[r2SCAN meta-GGA] Au3Si (Pmmn): unscreened free-carrier plasma energy ħω_p = 5.56 eV, smallest principal Drude plasma energy ħω_p = 4.89 eV, lowest plasmon energy ħω_pl = 14.25 eV, Q_LSP (−ε′/ε″) at 633 nm = 0.79, percentage of solar radiation absorbed by an opaque slab = 30 %, visible transmittance T_vis at a film thickness of 10 nm = 22 %
[r2SCAN+U] Ca₂Fe₂₂O₃₃ (P1): volume = 11.1 Å^3/atom [measured: Ca2Fe22O33 (R32): volume 11.45 Å³/atom (diffraction)]
[r2SCAN meta-GGA] Ca2PdPt (Fm-3m): ⟨q_Bader⟩(Ca) = 1.35 e, ⟨q_Bader⟩(Pd) = -1.07 e, ⟨q_Bader⟩(Pt) = -1.63 e
[r2SCAN meta-GGA] Y5ScIr6 (Cmmm): K_0 = 144 GPa
[r2SCAN+rVV10] Cs₂Rh₂NpS₆ (C2/m): total magnetic moment per atom = 0.00 Bohr magnetons per atom
[r2SCAN meta-GGA] Na₃Ba₂NpO₆ (C2/m): electron mass in a direction 4° away from the perpendicular to the b–c plane = 6.3 m_e, effective electron mass at 4° to the c direction = 17 m_e, b-axis electron effective mass = 21 m_e
[r2SCAN+U] LiNi₂P₃O₁₀ (P2₁/m): total magnetic moment per atom = 0.00 Bohr magnetons per atom
[r2SCAN meta-GGA] Na₄WO₂N₂ (P-1): CBM effective mass = 0.69 m_e
[r2SCAN shifted to the HSE06 gap] Ca₂SnIrO₆ (P2₁/c): calculated blueshift of the absorption onset from the bandgap = 0.05 eV, lowest photon energy with direct absorption coefficient α_dir ≥ 10 μm⁻¹ = 1.77 eV, limiting efficiency of a 0.5-micrometre-thick solar cell based on the direct absorption spectrum = 23.3 %
[r2SCAN shifted to the HSE06 gap] Ba2Ta6O15(SeO3)2 (C2/m): refractive index n_c at 589 nm = 1.99, refractive index n at 589 nm for polarisation normal to (100) = 2.07, refractive index n_b at 589 nm = 2.09
[r2SCAN meta-GGA] Hf₄Ni₇Ge₆ (Im-3m): occupation n_4p per Ge atom = 3.1, centroid of the occupied Ge 4p PDOS (E_F = 0) = -4.11 eV
[r2SCAN meta-GGA] HfZrTiNi₂Pd₂As₄ (Pm): occupation n_4p per As atom = 3.8, centroid of the occupied As 4p PDOS (E_F = 0) = -4.32 eV
[r2SCAN meta-GGA] Hf₂CoIn (C2/m): total DOS at the Fermi energy calculated with SOC = 0.76 per eV per atom
[r2SCAN+rVV10 shifted to the HSE06 gap] CsPt₂Se₃ (R-3m): calculated blueshift of the absorption onset from the bandgap = 0.08 eV, lowest photon energy with direct absorption coefficient α_dir ≥ 10 μm⁻¹ = 2.06 eV, direct absorption coefficient at 589 nm = 13 per μm, limiting efficiency of a 0.5-micrometre-thick solar cell based on the direct absorption spectrum = 25.3 %
[HSE06 hybrid DFT] Ce₂SF₄ (R-3m): calculated minimum vertical gap between the valence and conduction bands = 4.11 eV
[r2SCAN meta-GGA] Mg₂Ni₃Sn (R-3m): real part of the dielectric function at 633 nm = -7.1, imaginary dielectric function ε_2(633 nm) = 14
[r2SCAN+rVV10 shifted to the HSE06 gap] Ba2SeCl2 (P-3m1): lowest photon energy with direct absorption coefficient α_dir ≥ 1 μm⁻¹ = 4.40 eV, calculated blueshift of the absorption onset from the bandgap = 0.12 eV, lowest photon energy with direct absorption coefficient α_dir ≥ 10 μm⁻¹ = 4.60 eV, direct absorption coefficient at 589 nm = 0.00 per μm, limiting efficiency of a 0.5-micrometre-thick solar cell based on the direct absorption spectrum = 0.0 %
[r2SCAN+U] CoIn₂NpO₈ (C2/m): energy above the convex hull = 120 meV per atom, calculated density = 7.13 g cm⁻³
[r2SCAN+rVV10] Tl₅GaI₆ (C2/m): enthalpy of formation = -0.63 eV atom⁻¹
[r2SCAN meta-GGA] ordered Sr₀.₅Ca₀.₅MnO₃ (Pmc2₁): mean Mn spin magnetic moment including the spin polarization it induces = 2.9 μ_B
[r2SCAN meta-GGA] SrSbO2Br (Cmcm): main component V_zz of the EFG tensor at Br = 0.65 ×10²¹ V/m², EFG asymmetry parameter η at the Br site = 0.35, magnitude of C_Q(Br) = 4.87 MHz, highest Br NQR frequency = 2.48 MHz
[r2SCAN meta-GGA] Au₂BiP₂ (Cmcm): reflectivity (450 nm) = 47 %, reflectivity (550 nm) = 54 %, reflectivity (633 nm) = 54 %, reflectivity (650 nm) = 55 %
[r2SCAN+rVV10] C₁₈H₄₆Cl₂N₂O₂Si₂ (P-1): energy above the convex hull = 122 meV per atom, atomisation energy per atom = 4.11 eV atom⁻¹, calculated density = 1.20 g cm⁻³
[r2SCAN meta-GGA] AgCu₂PS₄ (I-42m): band gap pressure coefficient = 58.1 meV/GPa, calculated hydrostatic deformation potential of the gap (dE_g/dlnV) = -4.56 eV, calculated hydrostatic deformation potential of the lowest direct gap (dE/d ln V) = -4.47 eV, bulk modulus −V(∂P/∂V) = 78.5 GPa